Computed values

compound & space group & method & result & experimental value \\
\hline
Pd$_2$NbAl & P4/mmm, no. 123 & DFT-r2SCAN & pressure derivative of the highest mode frequency 3.5 cm-1/GPa; −d ln ω$_{max}$/d ln V 2.17; lowest Grüneisen parameter among modes from 50 cm-1 upward 1.9; B 189 GPa & - \\
D022 vanadium trialuminide & I4/mmm, no. 139 & DFT-r2SCAN & pressure derivative of the highest mode frequency 4.5 cm-1/GPa; −d ln ω$_{max}$/d ln V 1.48; lowest Grüneisen parameter among modes from 50 cm-1 upward 1.45; B 132 GPa & - \\
cubic BaF2 & Fm-3m & DFT-r2SCAN & pressure derivative of the highest mode frequency 6.5 cm-1/GPa; −d ln ω$_{max}$/d ln V 1.65; lowest Grüneisen parameter among modes from 50 cm-1 upward 1.65; B 61 GPa & bulk modulus = 58.1 GPa (298 K, ultrasonic pulse superposition) \\
Fe$_2$Ni & Cmcm, no. 63 & DFT-r2SCAN & pressure derivative of the highest mode frequency 3.2 cm-1/GPa; −d ln ω$_{max}$/d ln V 1.85; lowest Grüneisen parameter among modes from 50 cm-1 upward 1.12; B 185 GPa & Fe2Ni (alloy, Fm-3m): bulk modulus = 101.6 GPa (298 K, adiabatic) \\
ScSbTe$_3$ & Pnma, no. 62 & r²SCAN+rVV10 & pressure derivative of the highest mode frequency 5.2 cm-1/GPa; −d ln ω$_{max}$/d ln V 0.55; lowest Grüneisen parameter among modes from 50 cm-1 upward -1.2; B 27 GPa & - \\
L12-ordered CrPt$_3$ & - & DFT-r2SCAN & pressure derivative of the highest mode frequency 2.2 cm-1/GPa; −d ln ω$_{max}$/d ln V 2.53; lowest Grüneisen parameter among modes from 50 cm-1 upward 2.46; B 236 GPa & - \\
Mg$_3$ZnO$_4$ & Cmmm, no. 65 & DFT-r2SCAN & pressure derivative of the highest mode frequency 4.0 cm-1/GPa; −d ln ω$_{max}$/d ln V 1.21; lowest Grüneisen parameter among modes from 50 cm-1 upward 0.94; B 173 GPa & - \\
Pb4ZrTi3O12 & I4mm & DFT-r2SCAN & pressure derivative of the highest mode frequency 0.0 cm-1/GPa; −d ln ω$_{max}$/d ln V 0.00; B 53 GPa & - \\
SrAu2Si2 & I4/mmm & DFT-r2SCAN & pressure derivative of the highest mode frequency 10.8 cm-1/GPa; −d ln ω$_{max}$/d ln V 2.69; lowest Grüneisen parameter among modes from 50 cm-1 upward 1.58; B 95 GPa & - \\
Co$_2$Al$_5$ & P6$_3$/mmc, no. 194 & DFT-r2SCAN & pressure derivative of the highest mode frequency 4.4 cm-1/GPa; −d ln ω$_{max}$/d ln V 1.29; lowest Grüneisen parameter among modes from 50 cm-1 upward 0.77; B 138 GPa & - \\
Pt$_3$In$_7$ & Im$\bar{3}$m, no. 229 & DFT-r2SCAN & pressure derivative of the highest mode frequency 4.2 cm-1/GPa; −d ln ω$_{max}$/d ln V 2.33; lowest Grüneisen parameter among modes from 50 cm-1 upward -0.3; B 103 GPa & - \\
Ni$_3$B$_7$O$_{13}$I & F$\bar{4}$3c, no. 219 & r²SCAN+U & pressure derivative of the highest mode frequency 4.8 cm-1/GPa; −d ln ω$_{max}$/d ln V 0.66; lowest Grüneisen parameter among modes from 50 cm-1 upward 0.0; B 172 GPa & - \\